- Cr3SiO8 (Pmmm, no. 47), uniaxial [001] strain of +0.8%: PET-OMat-S (machine-learned potential) volume 10 A^3/atom
- TaVSi2 (R-3m, no. 166): MACE-MPA-0 (machine-learned potential) C44 134.1 GPa, Voigt-Reuss-Hill Poisson ratio ν_VRH 0.274, polycrystalline P-wave velocity 5.120 km s⁻¹, S-wave velocity of the polycrystalline material 2.857 km s⁻¹, Debye temperature derived from elastic moduli 383.3 K
- fcc Sb: DFT-PBE volume 29 A^3/atom [experimental value: volume = 24.49 Å³/atom (diffraction)]
- PtFe2Mn (Pmm2, no. 25), (100) plane strained biaxially by +3%: DFT-PBE d_max from Fe to its first coordination shell 3.121 angstrom
- AgLaO2 (P63/mmc, no. 194), P = 10 GPa: GW (G0W0 from PBE) calculated Eg 4.4 eV
- Zn5MgO6 (Cm, no. 8), under uniaxial strain of +2.4% in the [100] direction, other dimensions fixed: DFT-PBE calculated minimum direct energy gap 1.036 eV
- Al4Cr3C6 (R-3m), on the lattice of Al4Ta3C6: DFT-PBE net magnetic moment μ 0.4 μB/atom
- CsBrF6 (R-3, no. 148), uniaxial [0001] strain of -0.75%: WC calculated Eg 4.0 eV
- ZrN (P63/mmc, no. 194): DFT-PBEsol (remark: without LO-TO splitting) highest phonon wavenumber at q = 0 (without LO–TO splitting) 460 1/cm
- In3GaSe3S (P3m1): PBE+D3(BJ) volume 27 A^3/atom
- BaSrO2 (P4/mmm): DFT-r2SCAN lowest q = 0 optical phonon frequency ν_opt (minus sign if imaginary) -52.77 1/cm
- PbHfBa2O6 (P4/mmm, no. 123): DFT (LDA) (remark: doubtful) ε∞ (isotropic average) 5.366, static refractive index n(0) averaged over directions 2.317
- NbTaK2O6 (Pm, no. 6), (001) plane strained biaxially by -4.5%: HSE06@PBE calculated Eg 3.8 eV [experimental value: unstrained KTa0.5Nb0.5O3 (alloy): band gap = 3.6 eV]
- brookite TiO2, uniaxial [001] strain of -3%: DFT-HSE06 calculated Eg 3.8 eV [experimental value: unstrained TiO2 (brookite, Pbca): band gap = 3.2 eV (approximate)]
- Cu (Fm-3m): PET-MAD-S 1.6 (machine-learned potential) volume 11 A^3/atom [experimental value: volume = 11.81 Å³/atom (diffraction)]
- D023 Al3Hf (I4/mmm, no. 139), (110) plane strained biaxially by +3%: PET-OMat-S (machine-learned potential) E_strained − E_unstrained 20.69 meV per atom, mean in-plane normal stress in the tension-positive convention 6.233 GPa
- GaScO3 (Cm, no. 8), -2.4% equibiaxial strain in (010), other strain components zero: DFT-r2SCAN E_strained − E_unstrained 16.38 meV per atom, mean in-plane normal stress in the tension-positive convention -10.13 GPa
- Cu2Ni (I4/mmm, no. 139), (001) plane strained biaxially by +1.6%: rev-vdW-DF2 calculated Eg 0.0 eV
- SnGe3Si8 (P3m1), -1% uniaxial strain along [0001]: SevenNet-l3i5 (machine-learned potential) E_strained − E_unstrained 0.794 meV per atom, σ_uniaxial (tensile > 0) -1.145 GPa
- WMo2ReTe8, sheet: DFT-PBE net magnetic moment μ 0.1 μB/atom
- ZnHgCdTe3 (P3m1, no. 156): DFT-PBE (remark: doubtful) C44 12.69 GPa, Voigt-Reuss-Hill Poisson ratio ν_VRH 0.329, polycrystalline P-wave velocity 2.982 km s⁻¹, S-wave velocity of the polycrystalline material 1.504 km s⁻¹, Debye temperature derived from elastic moduli 154.8 K
- SnPb6S7 (R-3, no. 148), under uniaxial strain of -3% in the [11-20] direction, other dimensions fixed: DFT-PBEsol calculated Eg 0.0 eV
- CrCo2NiB4 (Pm): DFT (LDA) (remark: doubtful: it includes the strain energy of another functional's geometry) ΔEf -0.4 eV/atom
- NbHfC2 (P4/mmm, no. 123): DFT-PBE ΔEf -0.8 eV/atom